Compound, Space group, System, Theory, Remark, Result, experiment
rock-salt LiH, -, -, LDA, -, volume per atom 7.6 Å3/atom, volume 8.16 Å³/atom (diffraction)
BaPbZr2O6, Pmm2, -3.6% uniaxial strain along [100], PET-OMat-S (machine-learned potential), -, total energy per atom referenced to zero strain 12.28 meV atom⁻¹; uniaxial stress (tension positive) -6.806 GPa, -
Al5InN6, P2/m, -, PET-MAD-S 1.6 (machine-learned potential), -, volume per atom 9.0 Å3/atom, -
PbSi3C2Ge2, Pm, +1% uniaxial strain along [001], PBEsol, -, average DOS within approximately ±0.4 eV of the Fermi level 0.205 states/eV per atom, -
TaAg, P4/nmm, -, PBEsol, without LO-TO splitting, highest Γ-point phonon frequency 167 cm^-1, -
HfZrNb2O8, P-4m2, -, SevenNet-0 (machine-learned potential), -, volume per atom 11.3 Å3/atom, -
Li4MnCo3O8, R-3m, -, optB88-vdW, -, largest on-site spin moment 2.115 Bohr magnetons, -
La2RuGaO6, P4/mmm, -, MACE-MPA-0 (machine-learned potential), -, enthalpy of formation -2.44 eV per atom, -
BiInSe3, -, "2D sheet, isotropic in-plane strain of +3%", TPSS, doubtful, ionization potential 5.97 eV, -
WRuIr2, Pmm2, +2% uniaxial strain along [001], PBEsol, -, calculated bandgap energy 0.00 eV, -
wurtzite InSb, -, -1% isotropic strain within the (0001) plane, PET-OMAD-S+D3(BJ) (machine-learned potential), without LO-TO splitting, highest Γ-point phonon frequency 186 cm^-1, "unstrained InSb (zincblende, F-43m): highest zone-centre phonon 179.6 cm⁻¹ (300 K, polarized micro-Raman)"
LiRh, P-6m2, -2% isotropic strain within the (0001) plane, PBEsol, -, cell length a 2.583 Å; cell parameter along the c axis 4.379 Å; crystal density 7.210 g/cc; mean nearest-neighbor separation 2.583 Å; minimum first-shell distance around Rh 2.583 Å; d_max from Rh to its first coordination shell 2.649 Å, "unstrained LiRh (WC type, P-6m2): a = 2.649, c = 4.357 Å"
GaB7N4As4, Pmm2, -, GFN1-xTB (tight binding), -, minimum optical phonon frequency ω_min at the Γ point (imaginary modes negative) -230.9 cm^-1, -
In3AsSb2, Imm2, uniaxially strained by +0.75% along [100], MACE-MPA-0 (machine-learned potential), -, volume per atom 34.0 Å3/atom, -
GeSi2, P3m1, uniaxially strained by -1% along [0001], GFN1-xTB (tight binding), -, total energy per atom referenced to zero strain 0.930 meV atom⁻¹; uniaxial stress (tension positive) -1.313 GPa, -
MnCo3, Pmmm, -, LAK, -, magnetic moment per atom 2.16 μ_B/atom, "Co0.75Mn0.25 (alloy, Fm-3m): saturation moment per atom 0.5 μB (magnetisation)"